DFT results

Q: What does PBE+D3 give for β-K₂CrO₄ (remark: of the electrons alone, at long wavelengths)?
A: The refractive index is 1.67 and the double refraction is 0.0179.
As measured, K2CrO4 (Pnma) has a refractive index of 1.74 (orthorhombic, at 589 nm, 298 K, anisotropic crystal).

Task: estimate the r2SCAN+U with independent particles and G0W0's gap, at long wavelengths result for zincochromite (ZnCr₂O₄) (on the r2SCAN+U structure).
Answer: refractive index 2.12 and double refraction 0.00552

Q: What does LDA give for rock salt CaO (remark: of the electrons alone, at long wavelengths)?
A: The refractive index is 1.97 and the double refraction is 0.000.
Measurements on it find a refractive index of 1.837 (single crystal, at 589 nm, 298 K).

Task: estimate the HSE06 result for Mn4Nb2O9 (P-3c1) (on the r2SCAN+D3 structure) (remark: on the structure from r²SCAN+D3, of the electrons alone, at long wavelengths).
Answer: refractive index 2.17 and double refraction 0.0933

Task: estimate the HSE06 result for weissbergite (TlSbS₂) (P1̄, No. 2) (on the r2SCAN+rVV10 structure) (remark: on the structure from r²SCAN+rVV10, of the electrons alone, at long wavelengths).
Answer: refractive index 2.96 and double refraction 0.561

Q: What does r2SCAN with independent particles and HSE06's gap, at 589 nm give for LaPO₄ (P2₁/c, No. 14) (on the r2SCAN structure)?
A: The refractive index is 1.76 and the double refraction is 0.0397.
Experiment gives it a refractive index of 1.787 (monazite, at 589 nm, middle principal value).

Task: estimate the HSEsol result for natisite-type Li₂TiGeO₅ (remark: of the electrons alone, at long wavelengths).
Answer: refractive index 1.83 and double refraction 0.0521

Task: estimate the RPBE result for hexagonal YInO₃ (P6₃cm, No. 185) (remark: of the electrons alone, at long wavelengths).
Answer: refractive index 2.11 and double refraction 0.0508

Task: estimate the r2SCAN0 result for tetragonal spinel LiZnNbO4 (P4322) (remark: of the electrons alone, at long wavelengths).
Answer: refractive index 1.94 and double refraction 0.0299

Task: estimate the r2SCAN result for ZrSe3 (P21/m) (on the r2SCAN+rVV10 structure) (remark: of the electrons alone, at long wavelengths).
Answer: refractive index 3.05 and double refraction 0.822

Q: What does B3LYP give for chalcopyrite CuGaS₂ (I4̄2d, No. 122) (remark: of the electrons alone, at long wavelengths)?
A: The refractive index is 2.54 and the double refraction is 0.000137.
In the lab, CuGaS2 (I-42d) shows a refractive index of 2.67 (chalcopyrite) and a size of the birefringence of 0.0057 (ne < no).

Q: What does r2SCAN+U with independent particles and r2SCAN+U's gap give for T′-Nd₂CuO₄ (I4/mmm, No. 139) (on the r2SCAN+U structure) (remark: at long wavelengths)?
A: The refractive index is 2.38 and the double refraction is 0.427.

Q: What does HSE06 give for BaFeF₄ (Cmc2₁, No. 36) (on the r2SCAN structure) (remark: on the structure from r²SCAN, of the electrons alone, at long wavelengths)?
A: The refractive index is 1.54 and the double refraction is 0.0368.

Q: What does r2SCAN+D3 give for BN (F4̄3m, No. 216) (remark: of the electrons alone, at long wavelengths)?
A: The refractive index is 2.11 and the double refraction is 0.000.
As measured, it has a refractive index of 2.097 (cubic, at 712.5 nm, 300 K). As measured, BN (hexagonal layered (hBN), P63/mmc) has a size of the birefringence of 0.9 (single crystal, at 250 nm, optically negative, imaging spectroscopic ellipsometry).

Task: estimate the PBEsol result for zinc-blende GaP (F-43m) (remark: of the electrons alone, at long wavelengths).
Answer: refractive index 3.26 and double refraction 0.000
In experiments on it, the refractive index is 3.3 (300 K).

Task: estimate the r2SCAN+rVV10 with independent particles and G0W0's gap result for chalcopyrite ZnSnAs₂ (on the r2SCAN+rVV10 structure) (remark: at long wavelengths).
Answer: refractive index 3.57 and double refraction 0.0290